Computed values

Crystal, Space group, System, experiment, Functional, Volume [Å³ per atom]
monoclinic InSr2Si, C2, -, -, DFT-PBEsol, 30.9
CaMgTl2Cl6, R-3, -, -, DFT (LDA), 25.0
Rb2KInBr4, P2/m, -, -, r2SCAN+rVV10+SOC, 37.6
monoclinic Cd4K2Cs2As3P, Cm, -, -, HISS, 31.9
tetragonal YBaSe2F, P4/mmm, -3% (001) biaxial strain, -, BEEF-vdW, 26.5
tetragonal GaInP2, P-4m2, superlattice period 2 + 2, -, DFT-PBEsol, 22.7
tetragonal ZnCdHf, P4/nmm, -, -, DFT-r2SCAN, 19.0
tetragonal CuCdY, I4mm, -, -, HSE12s, 21.4
Sc9Ni2Pd, Immm, -, -, optB88-vdW, 19.8
Hf2PdSi2, Immm, -, -, MACE-MPA-0 (machine-learned potential), 16.6
MnSi2, P6222, -, -, DFT-HSE06, 11.4
CuGaSeTe, I212121, -, -, r2SCAN+D4, 24.2
tetragonal Fe2CeP2, I4/mmm, -, -, DFT-PBEsol, 14.2
Fr2MoAgI6, Fm-3m, -, -, DFT-r2SCAN, 40.7
cubic AlPtGe, F-43m, -, -, DFT-r2SCAN, 17.4
MgCdSeTe, R3m, at 3 GPa, -, MS0, 28.8
trigonal Na2K3RbP2, P3m1, -, -, DFT (LDA), 28.7
La2Ni2AsP, P-6m2, -, -, DFT-r2SCAN, 19.9
Al4Se3S2, C2/m, -, -, MACE-MPA-0 (machine-learned potential), 19.9
tetragonal Mg2K2SbP, P4mm, superlattice period 1 + 1, -, r2SCAN+rVV10, 28.0
monoclinic Al4SrO7, C2/c, +1% (001) biaxial strain, unstrained Al4SrO7 (C2/c): volume = 13.03 Å³/atom (diffraction), DFT-r2SCAN, 13.3
tetragonal GaTaP, P4/nmm, -, -, r2SCAN+SOC, 15.8
tetragonal CuSrGe, I41md, -, -, r2SCAN+SOC, 22.9
rhombohedral GaAuCaBa, R3m, -, -, PET-OMAD-S (machine-learned potential), 32.9
rhombohedral In2Sc2O, R-3m, -, -, DFT-r2SCAN, 18.7
Ba2PbF6, Immm, -0.8% biaxial strain in the (010) plane, -, SevenNet-l3i5+D3(BJ) (machine-learned potential), 19.2
rhombohedral InTlCl3, R3, +0.75% (0001) biaxial strain, -, SevenNet-0 (machine-learned potential), 33.5
cubic NaKRbAs, F-43m, -, -, SCAN+rVV10, 29.2
NaYW2O8, I-4, -, -, PET-OMAD-S (machine-learned potential), 12.5
Be2SeTe, I-42d, -, -, GFN1-xTB (tight binding), 19.2
PbHg3ZnS5, R3m, -, -, MACE-MPA-0 (machine-learned potential), 27.2
trigonal Zn2SeTe, P3m1, -, -, DFT-PBEsol, 25.2